DFT results

- MgCdSeTe [R3m, #160], external pressure of 3 GPa: r2SCAN unit cell dimension a 4.340 angstrom, c-axis lattice parameter 21.29 angstrom, mass per unit volume 4.925 g/cm³, mean nearest-neighbor separation 2.631 angstrom, smallest first-neighbour distance of magnesium 2.581 angstrom, maximum first-shell Mg–neighbour separation r_max 2.743 angstrom
- full-Heusler MnFe2Si: PBEsol unit cell dimension a 5.520 angstrom, mass per unit volume 7.691 g/cm³, mean nearest-neighbor separation 2.390 angstrom, smallest first-neighbour distance of manganese 2.390 angstrom, maximum first-shell Mn–neighbour separation r_max 2.390 angstrom; vs experiment: a = 5.671 Å (L2_1)
- Ag2TlBiCl6 [R3, #146]: PBEsol unit cell dimension a 7.050 angstrom, c-axis lattice parameter 18.92 angstrom, mass per unit volume 5.148 g/cm³, mean nearest-neighbor separation 2.703 angstrom, average nearest-neighbor distance around Ag (CN = 6) 2.730 angstrom
- Ga2AsSb [Cm, #8], +3% uniaxial strain parallel to [100]: r2SCAN unit cell dimension a 14.23 angstrom, b lattice parameter 4.164 angstrom, c-axis lattice parameter 7.191 angstrom, mass per unit volume 5.333 g/cm³, mean nearest-neighbor separation 2.521 angstrom, smallest first-neighbour distance of antimony 2.621 angstrom
- ZnHgSe2 [Cm, #8], -1% uniaxial strain parallel to [001]: r2SCAN unit cell dimension a 15.46 angstrom, b lattice parameter 4.178 angstrom, c-axis lattice parameter 7.197 angstrom, mass per unit volume 6.804 g/cm³, mean nearest-neighbor separation 2.509 angstrom, smallest first-neighbour distance of selenium 2.435 angstrom
- Mg2PbSnS4 [P2/m]: PBEsol unit cell dimension a 6.726 angstrom, b lattice parameter 3.885 angstrom, c-axis lattice parameter 6.865 angstrom, mass per unit volume 4.924 g/cm³, mean nearest-neighbor separation 2.702 angstrom, conventional-cell β 109.1 degrees
- Zr6PtIn [Pm-3]: r2SCAN unit cell dimension a 5.534 angstrom, mass per unit volume 8.399 g/cm³, mean nearest-neighbor separation 2.786 angstrom
- MgHgTe2 [Pmn21, #31]: HSE06 unit cell dimension a 4.620 angstrom, b lattice parameter 9.187 angstrom, c-axis lattice parameter 6.509 angstrom, mass per unit volume 5.772 g/cm³, mean nearest-neighbor separation 2.809 angstrom, smallest first-neighbour distance of mercury 2.836 angstrom
- CaYCo2Ge2 [C2/m, #12]: PBEsol unit cell dimension a 7.058 angstrom, b lattice parameter 4.079 angstrom, c-axis lattice parameter 7.567 angstrom, mass per unit volume 5.977 g/cm³, mean nearest-neighbor separation 2.564 angstrom, average nearest-neighbor distance around Y (CN = 12) 2.923 angstrom
- Pb4SnS3Se2 [Imm2, #44]: r2SCAN unit cell dimension a 4.256 angstrom, b lattice parameter 6.038 angstrom, c-axis lattice parameter 21.32 angstrom, mass per unit volume 7.284 g/cm³, mean nearest-neighbor separation 2.976 angstrom, average nearest-neighbor distance around Se (CN = 6) 3.043 angstrom
- Pb2Mn2S3Te [Pm, #6]: r2SCAN unit cell dimension a 6.636 angstrom, b lattice parameter 4.221 angstrom, c-axis lattice parameter 7.858 angstrom, mass per unit volume 5.654 g/cm³, mean nearest-neighbor separation 2.521 angstrom, conventional-cell β 93.39 degrees
- LaNi2P2 [I4/mmm, #139], external pressure of 7.5 GPa: r2SCAN unit cell dimension a 3.943 angstrom, c-axis lattice parameter 9.399 angstrom, mass per unit volume 7.233 g/cm³, mean nearest-neighbor separation 2.425 angstrom, smallest first-neighbour distance of nickel 2.270 angstrom, maximum first-shell Ni–neighbour separation r_max 2.270 angstrom; vs experiment: LaNi2P2 (I4/mmm) at ambient pressure: a = 4.01, c = 9.604 Å (295 K, X-ray diffraction)
- Sc2C [P-3m1, #164], under biaxial strain of +0.5% in the (0001) plane: r2SCAN unit cell dimension a 3.339 angstrom, c-axis lattice parameter 5.655 angstrom, mass per unit volume 3.099 g/cm³, mean nearest-neighbor separation 2.285 angstrom, smallest first-neighbour distance of carbon 2.285 angstrom, maximum first-shell C–neighbour separation r_max 2.285 angstrom
- ScHfRh2 [Fm-3m, #225]: PBEsol unit cell dimension a 6.422 angstrom, mass per unit volume 10.76 g/cm³, mean nearest-neighbor separation 2.781 angstrom, average nearest-neighbor distance around Hf (CN = 8) 2.781 angstrom
- LiNbO2 [P63/mmc]: r2SCAN unit cell dimension a 2.903 angstrom, c-axis lattice parameter 10.44 angstrom, mass per unit volume 5.748 g/cm³, mean nearest-neighbor separation 2.118 angstrom, smallest first-neighbour distance of niobium 2.136 angstrom, maximum first-shell Nb–neighbour separation r_max 2.136 angstrom; vs experiment: a = 2.906, c = 10.447 Å (hexagonal, X-ray powder diffraction)
- hexagonal Pd2Ge: r2SCAN unit cell dimension a 6.675 angstrom, c-axis lattice parameter 3.507 angstrom, mass per unit volume 10.51 g/cm³, mean nearest-neighbor separation 2.527 angstrom, smallest first-neighbour distance of palladium 2.475 angstrom, maximum first-shell Pd–neighbour separation r_max 2.908 angstrom; vs experiment: a = 6.712, c = 3.408 Å (Fe2P type), density 10.69 g/cm³ (Fe2P type, X-ray density)